First-principles data

* Heusler MnCo2Si, +4.5% biaxial strain in the (110) plane: r²SCAN magnetic moment 1.26 μB per atom; vs expt.: unstrained MnCo2Si (Fm-3m): saturation moment per atom = 1.235 μB (polycrystal, 4.2 K, magnetisation at 70 kOe)